Simulation summary

Q: What does SevenNet-l3i5+D3(BJ) (machine-learned potential) give for Cu10Hg2Sb4S13 (I-42m)?
A: The cell volume per atom is 19.2 Å^3/atom.

Q: What does revPBE give for trigonal SiGe (#164)?
A: The cell volume per atom is 22.4 Å^3/atom.

Q: What does DFT-PBE give for trigonal Hf2VN3 (#164)?
A: The cell volume per atom is 10.7 Å^3/atom.

Task: estimate the MACE-MPA-0 (machine-learned potential) result for PbSi2C2Sn (Imm2).
Answer: cell volume per atom 18.3 Å^3/atom

Q: What does DFT-PBE give for cubic CsKPtF6 (#216) (uniaxially strained by +2% along [111])?
A: The cell volume per atom is 20.6 Å^3/atom.

Q: What does DFT-PBE give for AgInBi2 (Immm) (+2% biaxial strain in the (001) plane)?
A: The cell volume per atom is 29.1 Å^3/atom.

Task: estimate the PBE+D3(BJ) result for rhombohedral AuAlI4 (#166) (pressurized to 2 GPa).
Answer: cell volume per atom 29.1 Å^3/atom

Task: estimate the DFT-PBE result for WOS (Cmmm).
Answer: cell volume per atom 14.6 Å^3/atom

Q: What does DFT-PBEsol give for alpha-Si3N4?
A: The cell volume per atom is 10.5 Å^3/atom.
In the lab, it shows a volume of 10.49 Å³/atom (diffraction).

Task: estimate the PET-OMat-S (machine-learned potential) result for rhombohedral PbSb2O6 (#166) (pressurized to 4.5 GPa).
Answer: cell volume per atom 13.0 Å^3/atom
In experiments on PbSb2O6 (P-31m) at ambient pressure, the volume is 14.54 Å³/atom (diffraction).

Task: estimate the EAM (force field) result for tetragonal PtCuAl4 (#123) (pressurized to 2 GPa).
Answer: cell volume per atom 16.9 Å^3/atom

Task: estimate the DFT-PBE result for half-Heusler YPtBi.
Answer: cell volume per atom 25.6 Å^3/atom

Q: What does DFT-PBEsol give for rhombohedral Ni3Cu3Sn2 (#160) (pressurized to 20 GPa)?
A: The cell volume per atom is 11.9 Å^3/atom.

Q: What does PET-OMat-S (machine-learned potential) give for cubic EuTiO3 (pressurized to 3 GPa)?
A: The cell volume per atom is 12.0 Å^3/atom.
In experiments on EuTiO3 (Pm-3m) at ambient pressure, the volume is 11.91 Å³/atom (diffraction).

Q: What does PBE+U give for rhombohedral Li4Co3NiO8 (#166)?
A: The cell volume per atom is 8.3 Å^3/atom.

Task: estimate the DFT-PBE result for bcc Ta.
Answer: cell volume per atom 18.2 Å^3/atom
In the lab, it shows a volume of 18.06 Å³/atom (diffraction).